* TaNbSi (#69): DFT-r2SCAN atomic volume 16.1 Å3/atom
* potassium permanganate (#62), NM calculation: r2SCAN+rVV10 atomic volume 15.0 Å3/atom; vs experiment: KMnO4 (Pnma): volume 16.20 Å³/atom (diffraction)
* NaLiLa6Co4Zn2B4 (#99): r2SCAN+rVV10 atomic volume 20.6 Å3/atom
* CuCrO4 (P21): r2SCAN+U+rVV10 atomic volume 11.5 Å3/atom
* Zn4TeSe3 (#156): r2SCAN+rVV10 atomic volume 23.8 Å3/atom
* Cd3(OH)2Cl4 (#156): HSE06+D3 atomic volume 17.4 Å3/atom
* NaMoO3 (#62): DFT-r2SCAN atomic volume 11.3 Å3/atom
* 2H-WS2 (P63/mmc): r2SCAN+D4 atomic volume 18.2 Å3/atom; vs experiment: volume 17.68 Å³/atom (diffraction)
* ditantalum silicide (#140): DFT-PBEsol atomic volume 15.8 Å3/atom
* Na3LiDy4Pd24O32 (#204), NM calculation: DFT-r2SCAN atomic volume 11.9 Å3/atom
* Nb8Ga3C7 (#166): DFT-r2SCAN atomic volume 13.1 Å3/atom
* Ru8B3 (#194): DFT-r2SCAN atomic volume 11.9 Å3/atom